crystal	symmetry	case	method	remark	calculated VBM–CBM gap [eV]	measured
Ca<sub>3</sub>Mg<sub>4</sub>Y<sub>2</sub>	P-3m1, no. 164	(0001) slab, t<sub>film</sub> = 10.2 Å	HSE	-	0.00	-
HfSnGe2O8	Imm2	(100) surface, 9.8 Å film	HISS	-	3.60	-
Sc2NiIn	P4/mmm	(110) surface, 11.2 Å film	HSE	-	0.00	-
MgGeN<sub>2</sub>	I-42d, no. 122	(110) slab, t<sub>film</sub> = 5.0 Å	r²SCAN	-	1.85	MgGeN2 (Pna21): band gap 4.28 eV (film, optical transmittance)
MnFeAs	F-43m, no. 216	(110) slab, t<sub>film</sub> = 5.7 Å	GGA-PBEsol	doubtful	0.00	-
Co<sub>3</sub>CuNi	Cm, no. 8	-	r2SCAN+rVV10	-	0.00	-
Na2ZrTeO6	R-3	(11-20) surface, 11.1 Å film	sX-LDA	-	3.82	-
RuCo4Cu3	Pmmm	-	PBEsol+DMFT	-	0.00	-